First-principles data

Al3InP2As2 [Pm, No. 6] by PET-OMat-S+D3(BJ) (machine-learned potential) → formation energy -0.38 eV atom⁻¹
Zn2GaAl3O8 [P1, No. 1], neutral Al-on-Zn antisite defect (Al(Zn)) (site 1 of 2), 28-atom cell, μi = μi(pure element) by MACE-MPA-0 (machine-learned potential) → formation energy E_f -3.04 eV
L10 AuCu by MACE-MPA-0 (machine-learned potential) → mean atomic volume 15.1 Å^3/atom; vs measured: volume 14.39 Å³/atom (diffraction)
GaBAs2 [R3m, No. 160], neutral As-on-Ga antisite defect (As(Ga)), 28-atom supercell by r²SCAN → average outward displacement of the defect's nearest neighbors 0.123 angstrom, maximum displacement of a host atom from its unrelaxed position 0.306 angstrom